Task: estimate the DFT-PBEsol result for Si1 W3 in Pm$\bar{3}$n (using the Cr$_{3}$Si cell parameters).
Answer: mean distance to the nearest neighbour 2.298 Å and mean distance from the W site to its 14 nearest neighbours 2.594 Å

Task: estimate the DFT-PBEsol result for B1 Ca3 N3 in P4/mmm (-3.6% (001) biaxial strain).
Answer: strain normal to the (001) plane 2.656 %

Measurements on NaN3 (R-3m) find a formation enthalpy of 21.25 kJ/mol (thermochemical measurement).
Q: What does DFT (LDA) give for NaN$_{3}$ (sodium azide) in R$\bar{3}$m?
A: The formation energy is -0.54 eV per atom.

Experimentally, SrCl2 (Fm-3m) has a shear modulus of 14.41 GPa (fluorite, single crystal, 298 K, isotropic Hill average from single-crystal elastic constants, Brillouin scattering), a C11 of 70.2 GPa, a C12 of 16.4 GPa and a C44 of 9.72 GPa.
Task: estimate the revPBE+D3 result for cubic strontium chloride.
Answer: shear modulus (Hill average) 14.49 GPa, Young's modulus (Hill average) 38.33 GPa, elastic constant C11 70.87 GPa, elastic constant C12 18.57 GPa and elastic constant C44 9.55 GPa

In the lab, unstrained Al (fcc, Fm-3m) shows an electron–phonon coupling constant of 0.42 (proximity tunnelling spectroscopy).
Q: What does DFT-PBEsol give for Al (aluminum) in Fm$\bar{3}$m (-0.5% [110] uniaxial strain)?
A: The electron-phonon coupling constant λ is 0.404 and the electrons' mean free path at 300 K is 23.27 nm.

Task: estimate the DFT-PBEsol result for Li1 Na2 S6 Y3 in C2/m.
Answer: hole mass (harmonic mean over directions) 0.669 m_e, shear modulus (Hill average) 31.79 GPa, Young's modulus (Hill average) 78.49 GPa, highest zone-centre vibration of the computed cell 278.3 cm⁻¹, energy of mixing from NaYS2 and LiYS2 in the R-3m structure 9.558 meV/atom and Poisson's ratio (Hill average) 0.234

Task: estimate the DFT-PBEsol result for Lu1 Ru2 Sn1 in Fm$\bar{3}$m.
Answer: calculated band gap 0.00 eV

Task: estimate the HSE06@PBE result for Na3OCl in Pm-3m (+1% biaxial strain in the (001) plane).
Answer: calculated smallest direct gap 3.662 eV

Q: What does HSE06@PBE give for Be1 Hg1 Te3 Zn1 in P3m1?
A: The calculated band gap is 1.39 eV.

Task: estimate the DFT-PBEsol result for Ag1 Cu1 Ru1 in P3m1 (remark: doubtful).
Answer: resistivity at 300 K 21.5 μΩ cm

Q: What does DFT-PBEsol give for Al3Ag in Pm-3m?
A: The density is 4.776 g/cm³, the mean distance to the nearest neighbour is 2.852 Å, the lattice constant a is 4.034 Å, the mean distance from Al to its 12 nearest neighbours is 2.852 Å and the mean distance from Ag to its 12 nearest neighbours is 2.852 Å.

Task: estimate the GW (G0W0 from PBE) result for rock-salt CsF in Fm-3m.
Answer: calculated smallest direct gap 8.534 eV

Task: estimate the PET-OMat-S (machine-learned potential) result for Al2 Ga1 N3 in I$\bar{4}$m2.
Answer: formation energy -1.13 eV per atom

Task: estimate the DFT-PBEsol result for Cl1 F1 Li2 in P4/mmm.
Answer: calculated band gap 6.39 eV

In the lab, ZnSe (F-43m) at ambient pressure shows a volume of 22.55 Å³/atom (diffraction).
Task: estimate the DFT-PBEsol result for sphalerite zinc selenide (pressurized to 0.5 GPa).
Answer: volume 22.1 Å³ per atom

In the lab, PbFCl (P4/nmm) shows a band gap of 5.2 eV (single crystal, reflection spectroscopy).
Q: What does DFT (r2SCAN) give for matlockite PbFCl?
A: The calculated band gap is 3.92 eV.